At the HSE06 level, the point defect S_O (site 2 of 2) in monoclinic Sr5CaO6 (#12) (1 of 24 replaced) shows a calculated widest gap near the Fermi level of 4.630 eV and a calculated gap between filled and empty levels of 4.630 eV. At the r2SCAN level, the point defect v_C[0] (site 5 of 5) in rhombohedral HfTi3CrC5 (#160) (40-atom simulation cell) shows a mean outward shift of the defect site's first shell of neighbours of 0.102 Å and a largest shift of a host atom of 0.116 Å. At the PBEsol level, the (100) surface of tetragonal CuInSn (#129) (film thickness 9.0 Å) shows a work function of 4.31 eV. According to r2SCAN, the (0001) surface of IrRh3Cu3 (P63/m) (8.6 Å film) has a work function of 5.09 eV. According to DD-r²SCANH, rhombohedral barium nickel vanadate (#148) has a calculated widest gap near the Fermi level of 4.640 eV, a calculated gap between filled and empty levels of 4.640 eV and a largest spin moment on one atom of 1.743 μB. Experimentally, BaNi2V2O8 (R-3) has an ordered moment of 1.55 μB (for Ni, at 8 K, by neutron diffraction, on a powder). At the r2SCAN level, the point defect Sb_Si (site 1 of 2) in trigonal NbTi2Si2C5 (#156) (1 of 8 replaced) shows a lattice constant a of 3.256 Å, a lattice constant c of 13.62 Å, a mean distance from the doped site to its 4 nearest neighbours of 2.112 Å and a change in volume per atom of 2.232 %. According to r2SCAN, the (10-10) surface of Fe3Al2Ge (P63/mmc) (8.4 Å film) has a density of states within about 0.2 eV of the Fermi level of 0.525 states/eV per atom, a spin polarisation near the Fermi level of -38.41 % and a largest spin moment on one atom of 2.747 μB. At the optB88-vdW level, the (110) surface of orthorhombic silicon(IV) sulfide (#33) (film thickness 13.9 Å) shows an ionization energy of 6.37 eV. According to HSEsol, the (100) surface of CaPdAgSi2 (I-4m2) (6.3 Å film) (remark: doubtful) has a density of states within about 0.2 eV of the Fermi level of 0.441 states/eV per atom. According to r2SCAN, the point defect Mg_Ni[0] in cubic MgScNi4 (#216) (24-atom simulation cell) has a density of states within about 0.4 eV of the Fermi level of 0.712 states/eV per atom. At the EV93 level, the (10-10) surface of MgCdZnS3 (P63mc) (10.3 Å film) shows an ionization energy of 3.97 eV. At the OFR2 level, Cs2HgBr (Cmcm) shows a density of states within about 0.2 eV of the Fermi level of 0.494 states/eV per atom. According to r2SCAN, the point defect v_Ga[0] (site 3 of 3) in monoclinic Sc2In3Ga3N8 (#8) (32-site supercell, all Δμ = 0 relative to the elemental phases) (remark: doubtful: the cell, or its vacuum, may be too small for this result) has a formation energy of 6.68 eV. According to PBEsol, the (010) surface of monoclinic TlHClBr (#8) (film thickness 7.5 Å) has a distance between the film's outermost nuclei of 5.331 Å and a shortest distance between two atoms of 1.379 Å. At the PBEsol level, the point defect v_Sr[0] in trigonal BaSrAg2Zn2 (#164) (24-site supercell, all Δμ = 0 relative to the elemental phases) shows a formation energy of 2.58 eV. According to r²SCAN+SOC, the (100) surface of WTi3Mo2C6 (C2/m) (13.7 Å film) has a work function of 3.97 eV. According to r2SCAN, cubic Cs2GeBr6 (#225) has an electron effective mass of 0.44 electron masses. According to r²SCAN+SOC, the (100) surface of tetragonal PtCu3 (#139) (film thickness 5.6 Å) has a density of states within about 0.2 eV of the Fermi level of 0.393 states/eV per atom. At the r2SCAN level, the point defect Li_i[0] in monoclinic In3Al2N3As2 (#8) (30-atom simulation cell) shows a density of states within about 0.4 eV of the Fermi level of 0.099 states/eV per atom. According to HISS, 3R-MoS2 (R3m) has a calculated widest gap near the Fermi level of 1.461 eV and a calculated gap between filled and empty levels of 1.461 eV. At the r2SCAN level, the point defect Al_i[0] in hexagonal LaIr2Al3 (#191) (36-site supercell, all Δμ = 0 relative to the elemental phases) shows a formation energy of 2.32 eV. According to PBEsol, a thin (100)-oriented layer of IrCuZnGa (roughly 10 Å in thickness, outermost Cu sites occupied by Ag) has a mean distance to the nearest neighbour of 2.579 Å, a height between the outermost atoms of 8.036 Å and a distance from a replaced site to the nearest atom of the rest of the film of 2.683 Å. At the PBEsol+D3+SOC level, monoclinic In2Ga2S3Se (#8) shows an electron effective mass of 0.15 electron masses. According to HSE06, the (10-10) surface of hexagonal Yb3AuIn3Ge2 (#189) (film thickness 18.9 Å) has a density of states within about 0.2 eV of the Fermi level of 0.242 states/eV per atom.